First-principles data

Within r2SCAN, Sr2Mg17 in R-3m (without spin polarization) is found to have a cell volume per atom of 25.7 Å^3/atom. As measured, Sr2Mg17 (P63/mmc) has a volume of 26.19 Å³/atom (diffraction).
YZrRh2 in Fm-3m was studied in r2SCAN, where its cell volume per atom equals 18.7 Å^3/atom.